DFT results

WNiPd3 [Cm] by DFT (r2SCAN) → density 13.30 g cm⁻³, mean nearest-neighbour distance 2.631 Å, a 8.593 Å, lattice constant b 3.729 Å, unit-cell parameter c 6.125 Å, conventional unit-cell parameter β 134.4 °
rutile germania by rigid-ion Morse (force field) (remark: without LO-TO splitting) → maximum zone-center phonon frequency (no LO-TO splitting) 974 cm-1; vs experimental value: highest zone-centre phonon = 873 cm⁻¹ (rutile-type, 300 K, micro-Raman spectroscopy)
Nb2Pt3 [Immm] by DFT (LDA) → theoretical electronic band gap 0.00 eV
HfMoS2Te2 [P-3m1] by optB88-vdW (remark: doubtful: it relaxed to a cell whose proportions differ from the given one's by over 8%) → mean atomic volume 23.3 Å³ per atom
TaGa2F8 [C2/m] by rVV10 (remark: without LO-TO splitting) → maximum zone-center phonon frequency (no LO-TO splitting) 675 cm-1
Ce3InN [Pm-3m] by hybrid DFT (HSE06) → DOS within ~0.2 eV of EF 0.352 states/eV per atom, spin polarization near EF -0.90 %, maximum spin magnetic moment on a single atom 0.963 μB
bismuth oxysulfide [P-3m1], +2% biaxial strain in the (0001) plane, other dimensions held by AM05 → strain energy per atom 9.561 meV atom⁻¹, average in-plane stress (tensile positive) 4.163 GPa
IrPd2Zn [I4/mmm] by DFT-PBEsol → elastic stiffness c13 189.2 GPa, elastic stiffness c33 303.3 GPa, elastic stiffness c44 110.9 GPa, ħω_p (directional average) 3.993 eV, Drude ħω_p (ab-plane component) 4.450 eV, Drude ħω_p (c-axis component) 2.869 eV
Si7C [Amm2] by DFT-PBEsol → lowest zone-center optical phonon frequency (negative if imaginary) 82.96 cm-1
BaSrPd2Zn2 [P-3m1] by DFT-PBEsol → mean atomic volume 24.2 Å³ per atom
RbMg4Sb3 [P4/mmm] by DFT-PBEsol → lowest zone-center optical phonon frequency (negative if imaginary) 40.93 cm-1
KLiO [P4/nmm] by DFT-PBEsol → electron effective mass 0.50 m0
NaCaBN2 [I-4m2] by N12 (remark: without LO-TO splitting) → maximum zone-center phonon frequency (no LO-TO splitting) 1715 cm-1
CsK2Rb2F5 [C2/m], -3% uniaxial strain along [001] by DFT (LDA) → theoretical electronic band gap 5.43 eV
PtNiS4 [C2/m] by rVV10 (remark: without LO-TO splitting) → maximum zone-center phonon frequency (no LO-TO splitting) 340 cm-1
CsNa2LaBr6 [R3] by DFT-PBEsol → elastic stiffness c33 18.37 GPa, elastic stiffness c44 5.32 GPa, Hill-averaged Poisson ratio 0.341, longitudinal wave speed cL in a polycrystal 2.248 km s⁻¹, transverse sound velocity vt of the polycrystalline aggregate 1.103 km s⁻¹, ΘD (elastic) 112.5 K
Au5Cu [P-62m] by EAM (force field) → mean atomic volume 16.2 Å³ per atom
CoNi5 [Cmmm] by PET-OMat-S (machine-learned potential) → shear modulus (VRH average) 97.12 GPa, isotropic Young's modulus in the Voigt–Reuss–Hill (VRH) scheme 250.2 GPa, Hill-averaged Poisson ratio 0.288, longitudinal wave speed cL in a polycrystal 6.004 km s⁻¹, transverse sound velocity vt of the polycrystalline aggregate 3.276 km s⁻¹, ΘD (elastic) 492.5 K
Fe3Ir4Ga [P4/mmm] by SevenNet-0 (machine-learned potential) (remark: doubtful: it relaxed to a cell whose proportions differ from the given one's by over 8%) → elastic stiffness c11 384.3 GPa, elastic stiffness c12 143.4 GPa, elastic stiffness c13 205.5 GPa, elastic stiffness c33 301.2 GPa, elastic stiffness c44 86.46 GPa
AgAl4Si [P4/mmm] by DFT (r2SCAN) → density 3.707 g cm⁻³, mean nearest-neighbour distance 2.608 Å, a 4.415 Å, unit-cell parameter c 5.605 Å, average nearest-neighbor distance at the 8-coordinate Ag site 2.624 Å
ordered Ba0.25Ca0.75Te [P4/mmm], at 2 GPa by r2SCAN+SOC → theoretical electronic band gap 1.47 eV
magnesium metasilicate [C2/m] by PET-OMAD-S (machine-learned potential) → mean atomic volume 10.0 Å³ per atom; vs experimental value: MgSiO3 (Pbca): volume = 10.42 Å³/atom (diffraction)
cubic Laves phase LaNi2 by hybrid DFT (HSE06) → mean atomic volume 16.4 Å³ per atom; vs experimental value: volume = 15.86 Å³/atom (diffraction)
Si3GeTe4I4 [P1] by PET-MAD-S 1.6+D3(BJ) (machine-learned potential) → K0 16 GPa